Computed values

| Formula | Symmetry | System | Theory | Remark | Result | experimental value |
|---|---|---|---|---|---|---|
| LiAlCl4 | - | two-dimensional (2D) nanosheet | DFT-PBE | - | VBM depth below vacuum 7.63 eV | - |
| RhCu2 | P-3m1, #164 | - | r2SCAN+rVV10 | - | calculated band gap 0.00 eV | - |
| wurtzite CdS | P63mc | - | DFT-PBEsol | - | lattice parameter a 4.124 Å; unit-cell parameter c 6.710 Å; ρ 4.855 g/cm³; average nearest-neighbor distance 2.521 Å; minimum distance from S to its nearest neighbors 2.521 Å; d_max from S to its first coordination shell 2.527 Å | a = 4.136, c = 6.714 Å (hexagonal, 300 K), density = 4.82 g/cm³ (hexagonal, 298 K) |
| ScFe3Pt3P4 | Amm2, #38 | non-spin-polarized | DFT-r2SCAN | doubtful: it includes the strain energy of another functional's geometry | energy relative to the ferromagnetically initialized state 115.4 meV per Fe atom | - |
| cubic perovskite BaTiO3 | - | - | GW (G0W0 from LDA) | - | calculated direct gap Eg,dir 3.193 eV | band gap = 3.41 eV (thermal gap from high-temperature equilibrium conductivity (above 600 C), conductivity minimum vs PO2) |
| 19H-SiC | P3m1 | - | DFT-PBEsol | - | average volume per atom 10.3 Å3/atom | volume = 10.34 Å³/atom (diffraction) |
| MgAg6Cl8 | Fm-3m | +1.6% biaxial strain in the (110) plane, other dimensions held | PBE0@PBE | - | calculated direct gap Eg,dir 3.385 eV | - |
| MoRu | P-6m2, #187 | - | DFT-PBE | - | lowest Γ-point phonon frequency excluding acoustic modes (imaginary reported as negative) 132.5 cm-1 | - |
| TiTaC | P3m1, #156 | - | WC | - | heat of formation -0.64 eV/atom | - |
| GaCl2 | Pnna, #52 | (001) plane strained biaxially by +3% | HSE06@PBE | - | calculated direct gap Eg,dir 4.783 eV | - |
| ordered Sc0.4In0.4Al0.2N | R3m, #160 | - | DFT-PBEsol | - | hole effective mass mh* harmonically averaged over directions 0.563 m₀ | - |
| WS2 | - | two-dimensional (2D) nanosheet, with the lattice vectors of WSe2 | PW91 | - | calculated direct gap Eg,dir 1.338 eV | - |